Computed values

We ran OFR2 on chalcopyrite AgAlS2 (I-42d) and found that its mean atomic volume is 21 Å³/atom. In experiments on it, the volume is 20.80 Å³/atom (diffraction). When Ti6C5 (C2/m) is calculated with GGA-PBEsol, the mean atomic volume is 11 Å³/atom. We ran GGA-PBEsol on Rb3Bi3Te2SSe3 (Cm) and found that its mean atomic volume is 33 Å³/atom. We ran OFR2 on V3Re5 (P4/mmm) and found that its mean atomic volume is 14 Å³/atom. When CdZn2TeSe2 (Cm) is calculated with GGA-PBEsol, the mean atomic volume is 26 Å³/atom. We ran GGA-PBEsol on Ga3Al2As5 (R3m) and found that its mean atomic volume is 23 Å³/atom. When BaCaAg2Zn2 (P-3m1) is calculated with LDA, the mean atomic volume is 23 Å³/atom. When CdPtIn (F-43m) is calculated with PET-OMAD-S (machine-learned potential), the mean atomic volume is 21 Å³/atom. When Li2SnO3 (Cmmm) is calculated with WC, the mean atomic volume is 11 Å³/atom. We ran r2SCAN+rVV10 on LaSi3Ge2 (Imm2) and found that its mean atomic volume is 19 Å³/atom. When PdIn2 (I4/mcm) is calculated with r2SCAN+rVV10, the mean atomic volume is 20 Å³/atom. When NbAu5 (P2/m) is calculated with r2SCAN+D3(BJ)-ATM, the mean atomic volume is 17 Å³/atom. When CsCl-type YAl is calculated with LDA, the mean atomic volume is 22 Å³/atom. We ran r²SCAN on Mg2ZnSSe2 (Imm2) and found that its mean atomic volume is 24 Å³/atom. We ran PET-MAD-S 1.6 (machine-learned potential) on wurtzite ZnO (P63mc) (biaxially strained by -0.75% in the (10-10) plane) and found that its mean atomic volume is 12 Å³/atom. As measured, unstrained ZnO (P63mc) has a volume of 11.90 Å³/atom (293 K, diffraction). We ran r²SCAN on Nb5Pt3 (Cmmm) and found that its mean atomic volume is 17 Å³/atom. We ran r²SCAN on Fe2CoZn (P4mm) and found that its mean atomic volume is 12 Å³/atom. When LiI (P-3m1) (uniaxially strained by +1% along [1-100]) is calculated with vdW-DF2, the mean atomic volume is 35 Å³/atom. Measurements on unstrained LiI (Fm-3m) find a volume of 27.00 Å³/atom (diffraction). We ran PET-MAD-S 1.6+D3(BJ) (machine-learned potential) on half-Heusler ScRhTe and found that its mean atomic volume is 20 Å³/atom. We ran r2SCAN+SOC on Ga2Al3N3P2 (R3m) and found that its mean atomic volume is 14 Å³/atom. We ran PET-OMat-S (machine-learned potential) on FeCo2Ni5 (P2/m) and found that its mean atomic volume is 11 Å³/atom. We ran r²SCAN on Rb2Ca2SbBi (P4mm) (uniaxially strained by +1.5% along [100]) and found that its mean atomic volume is 42 Å³/atom. When HgCd2SSe2 (P3m1) is calculated with MS-B86bl, the mean atomic volume is 28 Å³/atom. We ran HSE12 on V5Ag (P2/m) and found that its mean atomic volume is 14 Å³/atom.